compound  space group  case  method  remark  result  measured
corundum-type In<sub>2</sub>O<sub>3</sub>  -  +3% shear deformation between [1-100] and [0001]  HSE06@PBE  -  calculated energy band gap 2.7 eV  unstrained In2O3 (corundum (α), R-3c): optical gap 3.7 eV
BaTiO3  Amm2  -3% biaxial strain in the (001) plane  r²SCAN  -  calculated energy band gap 2.7 eV  unstrained BaTiO3 (P4mm): band gap 3.2 eV
tetragonal PbTiO<sub>3</sub>  -  -0.5% uniaxial deformation along [001]  LAK  -  calculated energy band gap 2.2 eV  -
YHfC<sub>4</sub>  Pmmm  under biaxial strain of -1% in the (001) plane  PET-OMat-S (machine-learned potential)  -  elastic strain energy 3.747 meV/atom; average in-plane stress (σ<sub>xx</sub> + σ<sub>yy</sub>)/2 (tensile > 0) -5.954 GPa  -
LiMgAuSn  F-43m  -  GGA-PBEsol  -  crystallographic density D<sub>x</sub> 8.017 g/cm³; mean nearest-neighbor separation 2.858 Å; unit-cell edge length a 6.600 Å; mean distance between the gold site and the 8 closest atoms 2.858 Å  a = 6.465 Å (diffraction)
CoNi<sub>2</sub>Si<sub>6</sub>  P-3m1  under biaxial strain of +1.5% in the (0001) plane  revPBE  doubtful  elastic strain energy 6.008 meV/atom  -
CuFe<sub>7</sub>C<sub>2</sub>  P4/mmm  -  AM05  doubtful  electronic density of states at the Fermi level N(E<sub>F</sub>) 0.566 states/eV per atom  -
K<sub>3</sub>NbO<sub>8</sub>  I-42m  under biaxial strain of +3.6% in the (100) plane  MACE-MPA-0 (machine-learned potential)  -  elastic strain energy 7.060 meV/atom; average in-plane stress (σ<sub>xx</sub> + σ<sub>yy</sub>)/2 (tensile > 0) 1.863 GPa  -
CeN  Fm-3m  -  GGA-PBEsol  -  density of states N(E) averaged over approximately E<sub>F</sub> ± 0.2 eV 1.214 states/eV per atom; average band velocity magnitude at E<sub>F</sub> 2.359 10⁵ m/s  -
Sb4Bi3Br3  C2/m  -  r²SCAN  -  calculated energy band gap 0.0 eV  -
ScGaAl<sub>2</sub>S<sub>6</sub>  R3  -  MACE-MPA-0 (machine-learned potential)  without LO-TO splitting  highest phonon wavenumber at q = 0 (without LO–TO splitting) 343 cm^-1  -
AgGaS<sub>2</sub>  P-4m2  -  GGA-PBEsol  -  atomic volume 21 A^3/atom  AgGaS2 (I-42d): volume 21.15 Å³/atom (diffraction)
MgZn5Sb4  P-42m  at 4.5 GPa  PBEsol+D3(BJ)  -  calculated energy band gap 0.0 eV  -
B1 PbSe  -  -  GGA-PBEsol  -  bulk modulus K 54 GPa  bulk modulus 50 GPa
cubic PbZrO<sub>3</sub>  Pm-3m  -  GGA-PBE  -  crystallographic density D<sub>x</sub> 7.855 g/cm³; mean nearest-neighbor separation 2.265 Å; unit-cell edge length a 4.184 Å; mean distance between the zirconium site and the 6 closest atoms 2.092 Å  density 7.9826 g/cm³ (cubic perovskite, 520 K, X-ray density from lattice constant), a = 4.16 Å (cubic perovskite, paraelectric, 523 K)
AgFeO<sub>2</sub>  Cmcm  +1% uniaxial deformation along [100]  vdW-DF-C09  -  highest spin moment of any atom 3.740 μ_B  -
zinc blende SnGe  -  -  GGA-PBE  -  atomic volume 30 A^3/atom  -
Ga<sub>2</sub>AlP<sub>2</sub>As  P3m1  -  GW (G₀W₀@LDA)  -  calculated min. direct gap 2.096 eV  -
BiRuO<sub>3</sub>  R3c  -  GGA-PBE  -  ΔE<sub>f</sub> -0.9 eV/atom  -
Nb<sub>2</sub>Ru<sub>4</sub>CuAl<sub>3</sub>  Amm2  -  r²SCAN  -  density of states N(E) averaged over approximately E<sub>F</sub> ± 0.2 eV 0.483 states/eV per atom  -
CuPt  P4/mmm  -  GGA-PBEsol  doubtful: it includes the strain energy of another functional's geometry  E − E(CuPt-type) 38.11 meV/atom  -
Rb2VPAs  Immm  -  GGA-PBEsol  -  electronic density of states at the Fermi level N(E<sub>F</sub>) 0.411 states/eV per atom; spin polarisation of the electronic states near the Fermi level 26.59 %; highest spin moment of any atom 1.751 μ_B  -
MgZn<sub>2</sub>O<sub>3</sub>  Cm  under biaxial strain of -0.8% in the (001) plane  DFT-LDA  -  unit-cell edge length a 16.55 Å; lattice parameter b 3.196 Å; c 5.160 Å; crystallographic density D<sub>x</sub> 4.942 g/cm³; mean nearest-neighbor separation 1.943 Å; shortest bond length from O to its first coordination sphere 1.932 Å  -
MgSc<sub>2</sub>HfO<sub>6</sub>  P-3m1  -  GGA-PBEsol  -  ΔE<sub>f</sub> -3.2 eV/atom  -